Simulation summary

## ilmenite-type NaNbO3 (R-3), (10-11) surface, 17.9 Å film
HSE03 results
IP: 7.47 eV

## goethite (HFeO2) (Pnma), neutral Fe vacancy, 32-atom cell
PBEsol results
calculated gap between the highest occupied and lowest unoccupied levels: 0.000 eV

## aluminium arsenide, (110) surface plane, 12.0 Å thick film
r2SCAN results
electron affinity: 4.24 eV
measured: AlAs (zincblende, F-43m): electron affinity = 3.5 eV (298 K)

## GaAl<sub>3</sub>N<sub>3</sub>P (P3m1)
PBE results
cell volume per atom: 12.8 Å^3/atom

## cesium hexafluoroniobate(V) (R-3), (11-20) surface plane, 4.0 Å thick film
rSCAN results
IP: 9.95 eV

## Zr<sub>2</sub>N<sub>2</sub>ClBr (R3m), sheet, 3 monolayers
PBE+D3(BJ) results
cleavage energy E<sub>cl</sub>: 0.31 J/m2

## rhombohedral germanium monoselenide, sheet, 2 monolayers
PBE results
calculated energy band gap: 0.93 eV
measured: GeSe (Pnma): band gap = 1.26 eV (nanostructure, 4 layers, diffuse reflectance)

## SnSiGe2 (R3m), (11-20) surface, 6.2 Å film, hydrogen-capped
r2SCAN results
electron affinity: 3.25 eV

## Cs<sub>4</sub>NaLi<sub>3</sub>Si<sub>2</sub>O<sub>8</sub> (P1)
PBE results
formation energy: -2.13 eV/atom

## indium(II) sulfide (P6<sub>3</sub>/mmc), sheet, thickness 1 layer
r2SCAN+D4 results
remark: doubtful: it includes the strain energy of another functional's geometry
formation energy: -0.70 eV/atom

## 1T-platinum ditelluride
PBE results
formation energy: -0.39 eV/atom
measured: formation enthalpy = -81 kJ/mol (powder, 298.15 K, calorimetry)

## NaKH<sub>2</sub> (P4/mmm)
MACE-MPA-0 (machine-learned potential) results
modulus of rigidity (Hill average): 14.22 GPa
modulus of elasticity (Hill average): 34.53 GPa
elastic stiffness coefficient c<sub>11</sub>: 37.69 GPa
elastic stiffness coefficient c<sub>12</sub>: 15.55 GPa
elastic stiffness coefficient c<sub>13</sub>: 8.74 GPa
elastic stiffness coefficient c<sub>33</sub>: 39.88 GPa

## YCN (C2/m), (010) surface plane, 5.6 Å thick film
HSE06 results
calculated E<sub>g</sub>^dir: 0.959 eV

## TaVH (Cm), (010) surface plane, 4.8 Å thick film
WC results
workfunction: 3.20 eV

## Ge<sub>3</sub>Si (C2/m), In at the Si position, +1% biaxial strain in the (11-20) plane, 1/8 doping
SevenNet-l3i5 (machine-learned potential) results
substitution energy: 0.60 eV

## Ga<sub>3</sub>AlAs<sub>2</sub>P<sub>2</sub> (Cm), (010) surface plane, 7.9 Å thick film
r2SCAN+D3(BJ)-ATM results
calculated E<sub>g</sub>^dir: 1.839 eV

## WMoSe<sub>3</sub>Te (P3m1)
WC results
calculated maximum gap around the Fermi energy: 0.721 eV
calculated gap between the highest occupied and lowest unoccupied levels: 0.721 eV

## YSc<sub>2</sub>In<sub>2</sub>N<sub>5</sub> (C2/m), (100) surface plane, 18.7 Å thick film
PBEsol results
mean nearest-neighbour distance: 2.218 angstrom
film thickness t from the outermost nuclear positions: 17.38 angstrom
minimum atomic pair distance r<sub>min</sub>: 2.016 angstrom

## Fe<sub>3</sub>Pt, (111) film, slab thickness of about 9 Å
PW91 results
remark: doubtful
spin polarization near E<sub>F</sub>: -75.44 %

## diamond cubic Si (Fd-3m)
PBEsol results
calculated E<sub>g</sub>^dir: 2.511 eV
measured: smallest direct gap = 3.4 eV (diamond, approximate)

## Cd<sub>2</sub>TeSe (P-4m2)
r2SCAN results
highest zone-center phonon frequency of the computed cell: 168.6 cm⁻¹
excess enthalpy over a mechanical mixture of F-43m CdTe and F-43m CdSe: 15.03 meV/atom

## Cu<sub>6</sub>ZnGe (P-6m2), neutral Cu monovacancy (site 2 of 2), 24-atom supercell
PBEsol results
D(E) averaged from about 0.4 eV below to about 0.4 eV above E<sub>F</sub>: 0.320 states/eV per atom

## MoReS<sub>4</sub> (Cm), sheet, thickness 1 layer
PBE results
remark: doubtful: it includes the strain energy of another functional's geometry
formation energy: -0.63 eV/atom

## Pb<sub>2</sub>SSe (C2/m), (010) surface plane, 6.3 Å thick film
LDA results
calculated energy band gap: 0.00 eV
measured: bulk PbS0.5Se0.5 (alloy, Fm-3m): band gap = 0.33 eV (300 K)

## Sr<sub>2</sub>Co<sub>2</sub>O<sub>5</sub> (P4/mmm)
PBE results
lattice parameter along the a axis: 5.539 angstrom
c: 3.686 angstrom

## BaMn<sub>2</sub>P<sub>2</sub>, (101) film, slab thickness of about 7 Å
PBEsol results
calculated energy band gap: 0.00 eV

## SnGeSeTe (R3m), Sb at the Te position, 1/7 substitution
PBEsol results
lattice parameter along the a axis: 4.165 angstrom
c: 20.66 angstrom
average of the 3 shortest interatomic distances from the doping site: 2.789 angstrom
ΔV/V (per-atom volumes): -1.315 %

## Mg<sub>2</sub>TeSe (P-4m2), I at the Te position, 1/8 substitution
PBE results
lattice parameter along the a axis: 4.434 angstrom
c: 6.269 angstrom
average of the 4 shortest interatomic distances from the doping site: 2.996 angstrom
ΔV/V (per-atom volumes): 0.966 %

## GaAlN<sub>2</sub> (R-3m), neutral Ga-on-Al antisite, 32-atom supercell
HSE06 results
calculated maximum gap around the Fermi energy: 3.123 eV
calculated gap between the highest occupied and lowest unoccupied levels: 3.123 eV

## CaSrO<sub>4</sub> (I422)
PBEsol results
calculated energy band gap: 2.63 eV

## aluminum trichloride (C2/m), sheet, thickness 1 layer
HSE06@PBE results
calculated E<sub>g</sub>^dir: 7.038 eV

## B20 rhodium monosilicide
mBJ results
calculated gap between the highest occupied and lowest unoccupied levels: 0.000 eV